Task: estimate the DFT-HSE06 result for a (110) slab of Ir2CoGe4 (~10 Å thick, indexed on the ordered crystal's axes).
Answer: calculated bandgap 0.00 eV

Q: What does HSE12s give for LaCo2Zn5 [Immm]?
A: The calculated bandgap is 0.00 eV.

Task: estimate the TM result for SbAsO3 [P21/c].
Answer: calculated bandgap 3.53 eV

Task: estimate the DFT (LDA) result for a (11-20) slab of Co3AgCu3 [R3m] (6.4 Å slab).
Answer: calculated bandgap 0.00 eV

Task: estimate the optPBE-vdW result for a (101) slab of La2ReO5 [I4/m] (9.9 Å slab).
Answer: calculated bandgap 0.00 eV

Q: What does N12-SX give for CsSnSbBr6 [P312]?
A: The calculated bandgap is 3.31 eV.

Q: What does DFT-PBEsol give for a (10-10) slab of Fe6Co5Ni (~10 Å slab cut parallel to {211} of the cubic parent structure, with Ru occupying the outermost Fe sites)?
A: The calculated bandgap is 0.00 eV.

Q: What does HSE12 give for the (100) surface of NaNiO2 [Pmmn] (5.6 Å film)?
A: The calculated bandgap is 2.27 eV.

Q: What does DFT-HSE06 give for La2CoAuC [P4/mmm]?
A: The calculated bandgap is 0.00 eV.

Q: What does HISS give for NbS2 [R3m]?
A: The calculated bandgap is 0.00 eV.
As measured, NbS2 (P63/mmc) has a band gap of 0 eV (a metal, no gap).

Task: estimate the HSE12s result for a (10-10) slab of ScHf2Rh4Zn [R-3m] (6.4 Å slab).
Answer: calculated bandgap 0.00 eV

Q: What does HISS give for a (110) slab of InSb (≈8 Å thick, Sb → N substitution at the outermost Sb sites)?
A: The calculated bandgap is 0.00 eV.

Q: What does DFT-HSE06 give for a (010) slab of LaCo2Ga5 [Immm] (13.7 Å slab)?
A: The calculated bandgap is 0.00 eV.

Q: What does PBEsol+DMFT give for a (110) slab of IrCoCuAl (≈8 Å thick, Al → Ga substitution at the outermost Al sites)?
A: The calculated bandgap is 0.00 eV.

Task: estimate the DFT-HSE06 result for a (010) slab of lapieite (CuNiSbS3) (11.1 Å slab).
Answer: calculated bandgap 1.19 eV

Q: What does DFT-HSE06 give for a (100) slab of LaCuS2 [Pnma] (7.2 Å slab)?
A: The calculated bandgap is 2.94 eV.

Task: estimate the BEEF-vdW result for a (11-20) slab of TiVInC [P63mc] (7.6 Å slab).
Answer: calculated bandgap 0.00 eV

Task: estimate the HISS+SOC result for a 2D sheet of CdI2 [P-3m1] (2 monolayers).
Answer: calculated bandgap 3.36 eV
In the lab, bulk CdI2 (phase not stated) shows a band gap of 3.48 eV.

Task: estimate the DFT-HSE06 result for La4Pt3Pb [Pmm2].
Answer: calculated bandgap 0.00 eV

Task: estimate the DFT-HSE06 result for a (11-20) slab of Si5C3 [P3m1] (6.3 Å slab).
Answer: calculated bandgap 0.18 eV

Task: estimate the DFT-HSE06 result for the (110) surface of La4HfAs5 [I4] (13.3 Å film).
Answer: calculated bandgap 0.00 eV

Task: estimate the DFT-HSE06 result for a (11-20) slab of LiSn3BiTe5 [R3m] (6.6 Å slab).
Answer: calculated bandgap 0.75 eV

Q: What does PBEsol+DMFT give for a (11-20) slab of Mg2NiO3 [P-3m1] (6.0 Å slab)?
A: The calculated bandgap is 3.56 eV.

Task: estimate the B1WC result for Zn8S6TeSe [Pm].
Answer: calculated bandgap 1.71 eV